DFT results

Within PET-OMAD-S (machine-learned potential), Heusler GeLiPd2 [Fm-3m] is found to have a volume per atom of 13.4 Å³ per atom.
ordered Si0.5Ge0.5 [Pm] (-3% uniaxial strain along [001], other dimensions held) was studied in Tersoff (force field), where its lowest zone-centre optic mode frequency (negative when imaginary) equals 111.8 cm-1.
Within r2SCAN, TeSbBr [P-6m2] is found to have a calculated band gap of 0.00 eV.
α-Sn [Fd-3m] (-1.5% biaxial strain in the (001) plane) was studied in WC, where its mean density of states in a window of roughly ±0.2 eV centred on EF equals 0.073 states/eV per atom.
Within r2SCAN, tetragonal lead titanate (-0.8% uniaxial strain along [110]) is found to have a lowest zone-centre optic mode frequency (negative when imaginary) of 97.82 cm-1.
TiMoCN [P3m1] was studied in rev-vdW-DF2, where its mean density of states in a window of roughly ±0.2 eV centred on EF equals 0.905 states/eV per atom and its ⟨vF⟩ equals 2.527 10⁵ m/s.
Within PBEsol+D3(BJ), In4NP2Sb [R3m] is found to have a mean density of states in a window of roughly ±0.2 eV centred on EF of 0.124 states/eV per atom.
zirconium disulfide (ZrS2) [Fm-3m] was studied in PET-OMat-S (machine-learned potential), where its volume per atom equals 20.5 Å³ per atom.
Within WC, FeNi5 [P-3m1] (at 6 GPa) is found to have a net spin moment of 0.95 Bohr magnetons per atom.
full-Heusler Co2FeGe was studied in WC (remark: doubtful), where its mean density of states in a window of roughly ±0.2 eV centred on EF equals 0.834 states/eV per atom and its spin polarization ratio near the Fermi energy equals -52.05 %.
Within MEAM (force field), Co6Pd [C2/m] (+2.4% biaxial strain in the (001) plane) is found to have a strain energy of 15.23 meV atom⁻¹ and an average of the two in-plane principal stresses (tension taken as positive) of 8.480 GPa.
Within PBE, AgLiSb2F12 [R-3m] (at 10 GPa) is found to have a volume per atom of 15.1 Å³ per atom.
Within PBEsol, Ba2ZrPbO6 [P4/mmm] (on the lattice of Ba2ZrTiO6) is found to have a calculated Eg (direct) of 1.840 eV.
ordered Ta0.5Nb0.5N [Imm2] was studied in PBE (remark: doubtful), where its mean density of states in a window of roughly ±0.2 eV centred on EF equals 0.062 states/eV per atom.
Within PET-MAD-S 1.6 (machine-learned potential), BrFLi2 [Pmmn] is found to have a formation energy from the elements of -2.34 eV per atom.
Within HSE06@PBE, a two-dimensional structure of Sb2SeTe2 (+0.5% uniaxial strain along a shortest lattice vector) is found to have a calculated Eg (direct) of 1.178 eV.
Within PBE, HfK2MgO4 [C2/m] (+1% uniaxial strain along [001]) (remark: doubtful) is found to have a reciprocal of the direction-averaged inverse hole effective mass of 2.086 m_0.
LaLuNbO8Ta [P2] (-1% biaxial strain in the (010) plane) was studied in r2SCAN, where its me* equals 3.05 m_0.
ordered In0.5Ga0.5N [Pmn2_1] (+2% uniaxial strain along [010]) was studied in HSE06@PBE, where its calculated Eg (direct) equals 1.174 eV. When In0.5Ga0.5N (alloy, wurtzite, P63mc) is measured, the band gap is 1.75 eV (film, 295 K, optical absorption).
Within LDA, ordered Sc0.6In0.4N [C2/m] is found to have a calculated band gap of 1.32 eV.
ordered Al1.5Ga0.5O3 [R32] (R32 order with 39% unlike pairs) was studied in PBEsol (remark: doubtful: it includes the strain energy of another functional's geometry), where its formation energy from the elements equals -2.77 eV per atom.
Within r2SCAN, PrLuAgZn [P4mm] (on the lattice of PrScAgZn) is found to have a ⟨vF⟩ of 2.075 10⁵ m/s.
Within r2SCAN, cubic perovskite lead zirconate is found to have a volume per atom of 14.4 Å³ per atom. In the lab, PbZrO3 (Pbam) shows a volume of 14.25 Å³/atom (300 K, diffraction).
AgAl2Cu4Ni [R3m] was studied in RPBE (remark: doubtful: it includes the strain energy of another functional's geometry), where its formation energy from the elements equals -0.11 eV per atom.